DFT (PBE) run on Pb1 Sc3 Se4 [Pm-3m, cubic] finished: polycrystalline longitudinal sound velocity = 4.362 km s⁻¹, aggregate shear-wave velocity VS = 2.369 km s⁻¹, Debye characteristic temperature from elastic data = 276.8 K
MACE-MPA-0 (machine-learned potential) run on Ir1 Mo1 Ta1 W1 [F-43m, cubic] finished: polycrystalline longitudinal sound velocity = 4.428 km s⁻¹, aggregate shear-wave velocity VS = 1.554 km s⁻¹, Debye characteristic temperature from elastic data = 208.6 K
PET-OMAD-S (machine-learned potential) run on A15 Zr3Au [Pm-3n, cubic] finished: polycrystalline longitudinal sound velocity = 4.533 km s⁻¹, aggregate shear-wave velocity VS = 2.500 km s⁻¹, Debye characteristic temperature from elastic data = 304.6 K
PET-OMAD-S (machine-learned potential) run on bcc Ba finished: polycrystalline longitudinal sound velocity = 1.882 km s⁻¹, aggregate shear-wave velocity VS = 1.158 km s⁻¹, Debye characteristic temperature from elastic data = 98.20 K; vs expt.: longitudinal speed of sound = 2080 m/s, or 2.08 km/s (bcc, 293 K), transverse speed of sound = 1.16 km/s (W type (bcc)), Debye temperature = 110 K (bcc)
DFT (PBEsol) run on half-Heusler YPtSb finished: polycrystalline longitudinal sound velocity = 4.332 km s⁻¹, aggregate shear-wave velocity VS = 2.346 km s⁻¹, Debye characteristic temperature from elastic data = 273.3 K; vs expt.: longitudinal speed of sound = 4.409 km/s (polycrystal, 92.4% dense, ultrasonic pulse echo), transverse speed of sound = 2.512 km/s (polycrystal, 92.4% dense, ultrasonic pulse echo), Debye temperature = 283 K (polycrystal, 92.4% dense, from elastic constants, from ultrasonic pulse-echo speeds of sound)
DFT-LDA run on Ca1 H2 [Fm-3m, cubic] finished: polycrystalline longitudinal sound velocity = 7.153 km s⁻¹, aggregate shear-wave velocity VS = 4.278 km s⁻¹, Debye characteristic temperature from elastic data = 609.1 K
GFN1-xTB (tight binding) run on rock-salt TiN [Fm-3m] finished: polycrystalline longitudinal sound velocity = 8.157 km s⁻¹, aggregate shear-wave velocity VS = 4.282 km s⁻¹, Debye characteristic temperature from elastic data = 681.1 K; vs expt.: longitudinal speed of sound = 9.4 km/s (Brillouin scattering), transverse speed of sound = 5.72 km/s (Brillouin scattering), Debye temperature = 636 K (B1, calorimetric, computed per mole of metal atoms, not per mole of all atoms, low-temperature specific heat)
PET-OMAD-S (machine-learned potential) run on In4SbP3 [P-43m] finished: polycrystalline longitudinal sound velocity = 4.288 km s⁻¹, aggregate shear-wave velocity VS = 2.331 km s⁻¹, Debye characteristic temperature from elastic data = 256.5 K
DFT (PBE) run on rock-salt RbBr [Fm-3m] finished: polycrystalline longitudinal sound velocity = 2.530 km s⁻¹, aggregate shear-wave velocity VS = 1.412 km s⁻¹, Debye characteristic temperature from elastic data = 133.3 K; vs expt.: longitudinal speed of sound = 2.59 km/s (at 298 K), transverse speed of sound = 1.4 km/s (at 298 K), Debye temperature = 130 K (calorimetric, fit at T near theta/2)
r2SCAN meta-GGA run on ordered Zr0.5Ti1.5N [Amm2, orthorhombic] finished: polycrystalline longitudinal sound velocity = 8.107 km s⁻¹, aggregate shear-wave velocity VS = 4.622 km s⁻¹, Debye characteristic temperature from elastic data = 646.6 K
DFT (PBEsol) run on GaAlP2 [P-4m2], +2.4% biaxial strain in the (110) plane finished: polycrystalline longitudinal sound velocity = 6.687 km s⁻¹, aggregate shear-wave velocity VS = 3.896 km s⁻¹, Debye characteristic temperature from elastic data = 468.3 K
DFT (PBEsol) run on Al1 In2 P3 [Imm2, orthorhombic] finished: polycrystalline longitudinal sound velocity = 5.442 km s⁻¹, aggregate shear-wave velocity VS = 2.978 km s⁻¹, Debye characteristic temperature from elastic data = 344.7 K
DFT (PBEsol) run on Ga1 N2 Y1 [P3m1, trigonal], (0001) biaxial strain, ε = -2% finished: polycrystalline longitudinal sound velocity = 5.834 km s⁻¹, aggregate shear-wave velocity VS = 2.484 km s⁻¹, Debye characteristic temperature from elastic data = 344.0 K
DFT (PBEsol) run on K2Te [Fm-3m] finished: polycrystalline longitudinal sound velocity = 3.033 km s⁻¹, aggregate shear-wave velocity VS = 1.650 km s⁻¹, Debye characteristic temperature from elastic data = 154.9 K
DFT (PBEsol) run on Li4MgZn3As4 [P-43m] finished: polycrystalline longitudinal sound velocity = 5.108 km s⁻¹, aggregate shear-wave velocity VS = 3.104 km s⁻¹, Debye characteristic temperature from elastic data = 392.7 K
PET-OMAD-S (machine-learned potential) run on half-Heusler NbCoSb finished: polycrystalline longitudinal sound velocity = 4.957 km s⁻¹, aggregate shear-wave velocity VS = 2.309 km s⁻¹, Debye characteristic temperature from elastic data = 300.2 K